Computed values

Rb2K2Sr3CaP4 (Fmm2) by DFT (PBEsol) => cell volume per atom 34.6 Å³ per atom
TaOI2 (No. 12) by rVV10 => cell volume per atom 27.4 Å³ per atom [measured: volume = 26.61 Å³/atom (293 K, diffraction)]
ordered Ag2ZnSiSe1.5S2.5 (No. 1) by DFT (r2SCAN) => cell volume per atom 22.1 Å³ per atom
CuPd2Mg (No. 225) by MACE-MPA-0 (machine-learned potential) => cell volume per atom 14.7 Å³ per atom
Al3AuSc2 (No. 166) by DFT (r2SCAN) => cell volume per atom 17.9 Å³ per atom
CoB (No. 62) by DFT (r2SCAN) => cell volume per atom 7.6 Å³ per atom [measured: volume = 7.86 Å³/atom (diffraction)]
ordered Zr0.5Ti0.5AgIn (No. 115) by DFT (r2SCAN) => cell volume per atom 21.7 Å³ per atom
HgCsBrI2 (No. 11) by DFT (r2SCAN) => cell volume per atom 47.1 Å³ per atom
Sn2PtTe6 (P-3m1) by rVV10 => cell volume per atom 30.5 Å³ per atom
Ti4AuSiC2 (P-6m2) by DFT (LDA) => cell volume per atom 12.8 Å³ per atom
CaPtAs2O8 (C2/m), +2% biaxial strain in the (001) plane by DFT (r2SCAN) => cell volume per atom 13.2 Å³ per atom
Si3C (No. 31), -1% biaxial strain in the (100) plane by PET-OMat-S (machine-learned potential) => cell volume per atom 14.7 Å³ per atom